Computed values

the lithium rhodium fluoride LiRhF4 (space group No. 65) (-1.2% uniaxial strain along [010]) was studied in Hartree-Fock+SOC (remark: without LO-TO splitting), where its maximum zone-center phonon frequency (no LO-TO splitting) equals 609 cm^-1.

BaRuAs (space group P4/nmm) (+2% biaxial strain in the (001) plane, other dimensions held) was studied in DFT (PBEsol), where its density of states N(E) averaged over approximately E_F ± 0.2 eV equals 0.713 states/eV per atom, its strain-induced change in total energy equals 9.216 meV atom⁻¹ and its average in-plane normal stress (+ tensile, − compressive) equals 2.602 GPa.

the calcium cadmium fluoride Ca3CdF8 (space group No. 221) was studied in vdW-DF-cx, where its mixing energy relative to CaF2 and CdF2 in the Fm-3m structure equals -3.106 meV atom⁻¹.

Mo2CuAl9 (space group P312) was studied in DFT (r2SCAN) (remark: doubtful), where its phonon-induced electrical resistivity parallel to the basal plane at 300 K equals 246.4 μΩ-cm, its phonon-limited resistivity along the c axis at 300 K equals 213.0 μΩ-cm, its λ_e-ph equals 2.743 and its 300 K electron mean free path equals 2.273 nm.

the cadmium indium tin oxide CdIn2SnO6 (space group No. 148) was studied in DFT (r2SCAN) (remark: doubtful: two programs disagree under PBEsol), where its reciprocal of the direction-averaged inverse hole effective mass equals 1.689 m0.

Within WC, the zirconium tantalum tungsten germanide ZrTaW2Ge2 (space group No. 99) (remark: doubtful: it includes the strain energy of another functional's geometry) is found to have a formation energy from the elements of -0.24 eV per atom.

Within DFT (r2SCAN), La2MoWN6 (space group Pm) is found to have a volume per atom of 13.2 A^3/atom.

Ge5Si3 (space group No. 8) (+1% biaxial strain in the (010) plane) was studied in DFT (LDA), where its calculated bandgap energy equals 0.34 eV.

InPS4 (space group I-4) was studied in DD-RSH-CAM, where its calculated minimum direct energy gap equals 4.153 eV. Experimentally, it has a band gap of 3.44 eV.

the Mg-Hf-Zr-Pd compound MgHfZrPd (space group No. 99) was studied in PET-OMat-S (machine-learned potential), where its volume per atom equals 20.2 A^3/atom.

Within DFT (PBEsol), the Hf-Ru-Rh compound Hf2RuRh (space group No. 225) (on the lattice of Ti2RuRh) is found to have a λ_e-ph of 0.442 and a 300 K electron mean free path of 6.762 nm.

Within DFT (PBEsol), the La-Ni-Zn compound La2NiZn (space group No. 160) is found to have a volume per atom of 23.5 A^3/atom.

Ti (titanium) (space group No. 191) (+1.5% uniaxial strain along [0001]) was studied in hybrid DFT (HSE06) (remark: without LO-TO splitting), where its maximum zone-center phonon frequency (no LO-TO splitting) equals 245 cm^-1.

the Ti-Rh-Pd compound Ti4RhPd (space group No. 123) was studied in mBEEF, where its volume per atom equals 15.4 A^3/atom.

chalcostibite copper antimony disulphide was studied in r²SCAN0, where its calculated minimum direct energy gap equals 2.462 eV. Measurements on it find a smallest direct gap of 1.45 eV (powder, diffuse reflectance).

CoCN2 (cobalt cyanamide) (space group No. 194) was studied in DFT (PBEsol) (remark: without LO-TO splitting), where its maximum zone-center phonon frequency (no LO-TO splitting) equals 1935 cm^-1.

the Lu-Ni compound LuNi (space group No. 221) was studied in DFT (PBEsol), where its calculated bandgap energy equals 0.00 eV.

GeSi3 (space group No. 59) (+3% biaxial strain in the (001) plane) was studied in DFT (PBEsol), where its strain-induced change in total energy equals 17.35 meV atom⁻¹ and its average in-plane normal stress (+ tensile, − compressive) equals 4.265 GPa.

Zn2Rb2AsSb (space group No. 187) was studied in PBE0, where its calculated minimum direct energy gap equals 0.995 eV.

Within rev-vdW-DF2, GaAsS4 (space group No. 82) (at 3 GPa) is found to have a volume per atom of 21.2 A^3/atom.

Within hybrid DFT (HSE06), the Ba-Pd-Sn compound BaPd2Sn (space group No. 166) (on the lattice of BaRh2Sn) is found to have a softest optical mode frequency at q = 0 (negative if unstable) of 58.23 cm^-1.

Within HISS, chalcopyrite silver indium ditelluride (at 1 GPa) is found to have a softest optical mode frequency at q = 0 (negative if unstable) of 32.13 cm^-1.

K2Li4LaAcAs4 (space group C2/m) (-0.5% biaxial strain in the (001) plane) was studied in hybrid DFT (HSE06), where its calculated minimum direct energy gap equals 1.495 eV.

Within DFT (r2SCAN), the barium phosphide BaP (space group No. 187) (remark: without LO-TO splitting) is found to have a maximum zone-center phonon frequency (no LO-TO splitting) of 332 cm^-1.